First-principles data

rev-vdW-DF2 predicts that BiCdO2Cl (P21/m, #11) has an energy of formation of -1.32 eV/atom.
r2SCAN, at 300 K with vibrations gives hcp lutecium a volume of 29.5 Å³/atom. When it is measured, the volume is 29.50 Å³/atom (diffraction).
r2SCAN meta-GGA predicts that B1 common salt (remark: of the electrons alone, at long wavelengths) has a refractive index of 1.55 and a birefringence of 0.000. Experimentally, it has a refractive index of 1.54 (visible).
DFT (PBEsol) gives calcite-type iron(III) borate (remark: in its own antiferromagnetic order) a net moment of 0.00 μB/atom.